DFT results

With HSE06, we obtain for LiRhS<sub>2</sub> [P-3m1] (shear strain of +1.5% between the [0001] and [1-100] directions) a calculated E<sub>g</sub> (direct) of 2.143 eV.
With PBEsol, we obtain for ScInN2 [R3m] (+1.5% uniaxial strain along [0001]) a calculated E<sub>g</sub> (direct) of 1.286 eV.
Calculations on LaZrNbO6 [P312] with PBEsol yield a calculated E<sub>g</sub> (direct) of 3.827 eV.
With HSE06, we obtain for MgS<sub>2</sub>Zn [R3m] (-3% (0001) biaxial strain) a calculated E<sub>g</sub> (direct) of 3.740 eV.
With HSE06, we obtain for CSn [P4<sub>2</sub>/mnm] (+1% [001] uniaxial strain) (remark: doubtful: the pseudopotential, basis or grid may have caused an error) a calculated E<sub>g</sub> (direct) of 2.487 eV.
Calculations on AlGe<sub>2</sub>Sb [I-42d] with PBEsol yield a calculated E<sub>g</sub> (direct) of 0.250 eV.
With BEEF-vdW, we obtain for chalcostibite CuSbS2 [Pnma] (+1.2% biaxial strain in the (100) plane) a calculated E<sub>g</sub> (direct) of 0.765 eV. When unstrained CuSbS2 (Pnma) is measured, the smallest direct gap is 1.6 eV (300 K, optical absorption).
Calculations on AgGaI<sub>4</sub> [I-4] with evGW0@r²SCAN yield a calculated E<sub>g</sub> (direct) of 4.518 eV.
Calculations on AlSe<sub>3</sub>TeTlZn [P1] with GW (G₀W₀@r²SCAN) yield a calculated E<sub>g</sub> (direct) of 1.580 eV.
Calculations on TiSnS4 [P3m1] (-2% biaxial strain in the (0001) plane) with r²SCAN+D3(BJ) yield a calculated E<sub>g</sub> (direct) of 0.730 eV.
Calculations on AlGaN<sub>5</sub>Sc<sub>3</sub> [I4mm] with RS-DDH yield a calculated E<sub>g</sub> (direct) of 1.263 eV.
With GW (G₀W₀@PBE), we obtain for IO<sub>3</sub>Rb [R3m] (using the CsIO<sub>3</sub> cell parameters) a calculated E<sub>g</sub> (direct) of 5.305 eV. Experiment gives unstrained IO3Rb (R3m) an optical gap of 4.0 eV (at an unstated temperature).
With PBEsol, we obtain for CdSeTe<sub>3</sub>Zn<sub>3</sub> [Amm2] a calculated E<sub>g</sub> (direct) of 0.242 eV.
Calculations on FrBrCl [C2/m] with DD-r²SCANH yield a calculated E<sub>g</sub> (direct) of 4.632 eV.
Calculations on Mg4HfGe3O12 [P-1] with evGW0@r²SCAN yield a calculated E<sub>g</sub> (direct) of 5.953 eV.
With HSE06, we obtain for HgNa<sub>2</sub>P<sub>2</sub>Rb<sub>2</sub> [R-3m] a calculated E<sub>g</sub> (direct) of 1.509 eV.
With DD-r²SCANH, we obtain for O<sub>2</sub>Zn [Pa-3] a calculated E<sub>g</sub> (direct) of 5.523 eV.
With MN12-SX, we obtain for Al<sub>2</sub>RuZr [F-43m] a calculated E<sub>g</sub> (direct) of 0.679 eV.
Calculations on Al<sub>3</sub>InP<sub>2</sub>Sb<sub>2</sub> [P3m1] (uniaxial [1-100] strain of +1.5%, laterally clamped) with HSE06 yield a calculated E<sub>g</sub> (direct) of 0.707 eV, a ΔE vs. the undeformed cell of 2.078 meV atom⁻¹ and a σ<sub>uniaxial</sub> (tensile > 0) of 1.691 GPa.
With DSH, we obtain for Rh2O3(II)-type Ga<sub>2</sub>O<sub>3</sub> (+0.5% (010) biaxial strain) a calculated E<sub>g</sub> (direct) of 5.589 eV. In the lab, unstrained Ga2O3 (β, C2/m) shows a smallest direct gap of 4.9 eV (ARPES).
With MS1, we obtain for RbIBr2 [R-3m] (on the lattice of CsIBr2) a calculated E<sub>g</sub> (direct) of 2.647 eV.
With HSE06, we obtain for Ag<sub>2</sub>Li<sub>2</sub>S<sub>4</sub>Ti [C222] a calculated E<sub>g</sub> (direct) of 3.043 eV and a hole effective mass (harmonic mean over directions) of 0.745 m_0.
Calculations on Al<sub>4</sub>AsSb<sub>3</sub> [P-4m2] with HSE06 yield a calculated E<sub>g</sub> (direct) of 1.564 eV.
With r2SCAN, we obtain for Mg<sub>3</sub>Se<sub>4</sub>Zn [R-3m] (at 5 GPa) a calculated E<sub>g</sub> (direct) of 1.922 eV.